First-principles data

Compound	Space group	Case	Functional	Remark	Result	expt.
AuGaTe2	C2/m, #12	-	MACE-MPA-0 (machine-learned potential)	-	lowest zone-center optical phonon frequency (negative if imaginary) 18.45 cm^-1	-
demicheleite-(Br) (bismuth sulfobromide)	Pnma, #62	uniaxially strained by +2.4% along [001], zero transverse strain	PBE+D4	-	calculated smallest direct gap 1.976 eV	BiSBr (Pnma): smallest direct gap = 2.03 eV (film, photothermal deflection spectroscopy)
LiC6	P6/mmm	-1.5% biaxial strain in the (0001) plane	GFN1-xTB (tight binding)	without LO-TO splitting	maximum zone-center phonon frequency (no LO-TO splitting) 1506 cm^-1	unstrained LiC6 (P6/mmm): highest zone-centre phonon = 1595 cm⁻¹ (Raman)
VMnFe4	P-6m2, #187	+1.5% (0001) biaxial strain	rev-vdW-DF2	doubtful: the average over energy may be far from the value at the Fermi level itself, and can even change the other way	N(E) within ~0.4 eV of EF 1.389 states/eV per atom; spin polarization around the Fermi energy -0.96 %	-
scandium niobate	P-4m2, #115	pressurized to 8 GPa	GW (G0W0@PBE)	-	calculated energy band gap 3.0 eV	ScNbO4 (monoclinic wolframite-type, P2/c) at ambient pressure: band gap = 4.8 eV (powder, UV-vis diffuse reflectance)
dolomite-type BaB2TiO6	-	uniaxially strained by +3% along [0001], zero transverse strain	PBEsol	without LO-TO splitting	maximum zone-center phonon frequency (no LO-TO splitting) 1201 cm^-1	-
Sn6SiC3	R3m, #160	-	PET-OMAD-S (machine-learned potential)	doubtful: it includes the strain energy of another functional's geometry	heat of formation 0.4 eV per atom	-
Ti4AlN3 MAX phase	-	+0.8% (0001) biaxial strain	PBEsol	-	volume 11 Å3/atom	unstrained Ti4AlN3 (P63/mmc): volume = 11.33 Å³/atom (diffraction)
ZrTiO4	I-4m2	-	PBE	-	directional harmonic mean hole mass ⟨1/mh*⟩⁻¹ 2.898 mₑ	-
Fe4MgPb	P-6m2, #187	pressurized to 10 GPa	PBEsol	-	volume 13 Å3/atom	-
Ba2ZrHfO6	P4/mmm, #123	in the unit cell of Ba2ZrTiO6	vdW-DF-C09	doubtful	directional harmonic mean hole mass ⟨1/mh*⟩⁻¹ 1.163 mₑ	-
TiTa2Co9	P4/mmm, #123	pressurized to 5 GPa	LAK	-	N(E) within ~0.4 eV of EF 0.730 states/eV per atom	-
Sb	Pm-3m	at 0.5 GPa	PBEsol	-	N(E) within ~0.2 eV of EF 0.476 states/eV per atom; average electron speed at the Fermi level 16.22 10⁵ m/s	-
ordered PtS0.5Se1.5	P3m1, #156	-	PBE+D3(BJ)	-	heat of formation -0.4 eV per atom	-
HfZrO4	Pban	-	PBEsol	-	heat of formation -3.5 eV per atom	-
Bi2Te3-type In2Te3	R-3m	-	r²SCAN+D4	-	volume 31 Å3/atom	In2Te3 (F-43m): volume = 35.18 Å³/atom (diffraction)
cubic perovskite lead hafnate	-	-	r2SCAN	-	volume 14 Å3/atom	PbHfO3 (Pbam): volume = 13.97 Å³/atom (diffraction)
Ti3V3Al2C4	P3m1, #156	in the unit cell of Ti3Nb3Al2C4	PBE	-	N(E) within ~0.4 eV of EF 0.458 states/eV per atom	-
Zn4Te3Se	P-43m	-	LDA	without LO-TO splitting	maximum zone-center phonon frequency (no LO-TO splitting) 199 cm^-1	-
ScCuOTe	Pmm2	-	SevenNet-l3i5 (machine-learned potential)	-	arithmetic mean of the Voigt and Reuss shear moduli 21.61 GPa; Young's modulus (Voigt–Reuss–Hill average) 56.72 GPa; isotropic Poisson ratio (VRH) 0.312; longitudinal sound velocity vl (polycrystalline) 3.809 km/s; transverse wave speed cT in a polycrystalline solid 1.991 km/s; Debye characteristic temperature from elastic data 247.7 K	-
HfSiO4	P-6m2	+2% biaxial strain in the (10-10) plane, other dimensions held	SevenNet-0 (machine-learned potential)	-	strain energy 13.70 meV per atom; average in-plane stress (tensile positive) 4.535 GPa	-
TiTa	R-3m, #166	-	WC	-	N(E) within ~0.2 eV of EF 1.512 states/eV per atom; average electron speed at the Fermi level 4.162 10⁵ m/s	-
PZT 50/50	Pmm2, #25	-	PBE	doubtful	electron effective mass 1.00 mₑ	-
BaSrTi2O6	P4/mmm	-2% biaxial strain in the (110) plane	PET-MAD-S 1.6 (machine-learned potential)	-	strain energy 11.90 meV per atom; average in-plane stress (tensile positive) -7.969 GPa	-
Mg5Zn3SSe7	R3m	-	PET-OMat-S (machine-learned potential)	without LO-TO splitting	maximum zone-center phonon frequency (no LO-TO splitting) 362 cm^-1	-
In2GaAlN4	Cm, #8	+2.25% [100] uniaxial strain	GFN1-xTB (tight binding)	-	volume 15 Å3/atom	-
Mg2CdZnO4	P3m1	P3m1 order with 20% unlike pairs	MACE-MPA-0+D3(BJ) (machine-learned potential)	-	heat of formation -2.1 eV per atom	-
Ag2PbGeTe4	Ama2	-	PBEsol	-	volume 30 Å3/atom	-
zinc-blende niobium nitride	-	-	MACE-MPA-0 (machine-learned potential)	-	volume 13 Å3/atom	NbN (Fm-3m): volume = 10.57 Å³/atom (diffraction)
ordered SnS1.5Se0.5	Cm, #8	-	HSE06@PBE	-	calculated smallest direct gap 1.925 eV	-
RuPdZn2	Pmm2, #25	-0.5% (010) biaxial strain	PBE	-	N(E) within ~0.2 eV of EF 0.689 states/eV per atom; average electron speed at the Fermi level 3.779 10⁵ m/s	-
Sn3GeSi2N8	Pm	-	GLLB-SC	-	electron effective mass 0.27 mₑ	-